Calculated properties

* KLaPbNbO6 [F-43m], at 2.5 GPa: DFT-LDA (remark: doubtful) electronic density of states near the Fermi level (within about 0.2 eV) 0.287 states/eV per atom
* BaCuH₆In [F4̄3m]: GGA-PBE ΔH_f -0.01 eV per atom
* Al3P2As [P3m1]: GGA-PBEsol lowest zone-center optical phonon frequency (negative if imaginary) 74.97 cm^-1, direction-averaged optical dielectric constant 8.709
* Y3In5N8 [Cmm2]: PET-MAD-S 1.6+D3(BJ) (machine-learned potential) G_VRH 96.55 GPa, modulus of elasticity (Hill average) 243.3 GPa, Poisson's ratio (Voigt–Reuss–Hill average) 0.260, longitudinal sound velocity v_l (polycrystalline) 6.294 km s⁻¹, transverse acoustic velocity v_T in polycrystalline form 3.584 km s⁻¹, Debye temperature derived from elastic moduli 502.4 K
* MnO₄Sn [Cmmm]: PBE+U average volume per atom 11.2 A^3/atom
* MgO₄SnZn [Imma], under 1.5 GPa: GGA-PBEsol average volume per atom 11.6 A^3/atom
* AuTa [P4/mmm], lattice parameters set to AuCu values: EAM (force field) (remark: without LO-TO splitting) highest optical phonon frequency at Γ 223 cm^-1
* BiIPdPt [P3m1]: LAK theoretical E_g 0.00 eV
* Co₃Ni₃Pt₂ [P4̄m2], (001) biaxial strain, ε = +1%: EAM (force field) average volume per atom 11.7 A^3/atom
* L12 titanium trialuminide [Pm3̄m]: EAM (force field) relative energy vs. the C2/m polymorph -103.9 meV atom⁻¹
* Pd2GeSi [P21/m]: r²SCAN electronic density of states near the Fermi level (within about 0.2 eV) 0.240 states/eV per atom
* ReS₂Te₂V [P6̄m2], under 1 GPa: DFT-LDA (remark: doubtful: the smearing may have much effect on the result) electronic density of states near the Fermi level (within about 0.2 eV) 1.019 states/eV per atom, largest on-site spin moment 0.000 Bohr magnetons
* CN₃Nb₄ [Pmm2]: PET-MAD-S 1.6 (machine-learned potential) bulk modulus B 268 GPa
* La2YLuO6 [P3m1]: GGA-PBE theoretical E_g 3.34 eV
* ZnSiO3 [Ibam]: r²SCAN (remark: doubtful: it includes the strain energy of another functional's geometry) ΔH_f -2.47 eV per atom; vs measured: ZnSiO3 (phase not stated): formation enthalpy = -294.6 kcal/mol (298 K)
* N₈Sn₅Ti [F4̄3m]: PET-OMAD-S (machine-learned potential) lowest zone-center optical phonon frequency (negative if imaginary) 98.59 cm^-1
* LuSSeTl [R3m]: GGA-PBE (remark: doubtful) ΔH_f -1.41 eV per atom
* ordered InP₀.₅Sb₀.₅ [P3m1]: r²SCAN theoretical density 5.238 g/cm3, mean nearest-neighbour distance 2.635 Å, cell length a 4.391 Å, c-axis lattice parameter 7.259 Å, average of the 4 shortest interatomic distances from the In site 2.704 Å
* Ba₂HfO₆Zr [P4/mmm], under 6 GPa: GGA-PBEsol cell length a 4.118 Å, c-axis lattice parameter 8.238 Å, theoretical density 7.610 g/cm3, mean nearest-neighbour distance 2.225 Å, minimum distance from Hf to its nearest neighbors 2.046 Å, longest Hf bond length in the first coordination shell 2.059 Å
* Co₅Fe₃ [Pmm2], +1.5% axial strain along [001] at fixed cross-section: GGA-PBE net magnetization 2.11 μB/atom
* BN (boron nitride) [P6̄m2]: optB88-vdW average volume per atom 8.9 A^3/atom; vs measured: BN (F-43m): volume = 5.91 Å³/atom (diffraction)
* rhodplumsite (Pb₂Rh₃S₂), (0001) biaxial strain, ε = +2%: GGA-PBEsol strain along the (0001) plane normal -1.508 %
* ReSSe₃Ti [P3m1]: DFT-LDA electronic density of states near the Fermi level (within about 0.2 eV) 0.676 states/eV per atom, largest on-site spin moment 0.000 Bohr magnetons
* Na₃BS₃ (sodium orthothioborate) [C2/c], shear strain of +4.5% between the [001] and [010] directions: GGA-PBEsol mean nearest-neighbour distance 2.241 Å, minimum distance from S to its nearest neighbors 1.830 Å, longest S bond length in the first coordination shell 1.853 Å